Calculated properties

1. AlSb, at 2 GPa: rSCAN mean atomic volume 28 Å3/atom; vs experiment: AlSb (F-43m) at ambient pressure: volume 28.86 Å³/atom (diffraction)
2. rhombohedral ordered Sc0.5In0.5N (space group R-3m, #166), +5.4% shear strain between [0001] and [1-100]: PBE calculated energy band gap 1.8 eV
3. In4Sb3As (space group P-43m): LDA (remark: doubtful: it includes the strain energy of another functional's geometry) enthalpy of formation -0.1 eV/atom
4. rhombohedral WMoC (space group R3m, #160): PW91 average DOS within approximately ±0.2 eV of the Fermi level 0.487 states/eV per atom, mean Fermi velocity ⟨v_F⟩ 5.829 10⁵ m/s
5. InAl2BN4 (space group P-42m), -1% uniaxial strain along [001]: GLLB-SC hole conductivity effective mass (directional harmonic mean) 0.544 m₀
6. cubic Li (space group Fm-3m, #225), +2.4% biaxial strain in the (110) plane: optB86b-vdW (remark: doubtful) strain energy per atom 1.371 meV per atom
7. orthorhombic VWSi4 (space group Cmmm, #65): LDA (VWN) average DOS within approximately ±0.2 eV of the Fermi level 0.326 states/eV per atom
8. rhombohedral TlYS2 (space group R-3m, #166): HSE06@PBE calculated E_g (direct) 3.311 eV
9. bcc Rb, at 2 GPa: PBEsol elastic stiffness coefficient c44 3.50 GPa, ν_H 0.404; vs experiment: Rb (bcc, Im-3m) at ambient pressure: C44 1.7 GPa (298 K), Poisson's ratio 0.292
10. tetragonal Zr2CN (space group P4/mmm, #123): PBE average DOS within approximately ±0.4 eV of the Fermi level 0.252 states/eV per atom
11. cubic perovskite BaRuO3 (space group Pm-3m): PBE (remark: doubtful) net magnetic moment μ 0.4 Bohr magnetons per atom; vs experiment: saturation moment per atom 0.16 μB (3C cubic perovskite)
12. antifluorite Mg2Sn (space group Fm-3m), -1% biaxial strain in the (001) plane: PBEsol average DOS within approximately ±0.2 eV of the Fermi level 0.081 states/eV per atom, strain energy per atom 1.355 meV per atom, direction-averaged in-plane stress σ_ip (positive for tension) -0.859 GPa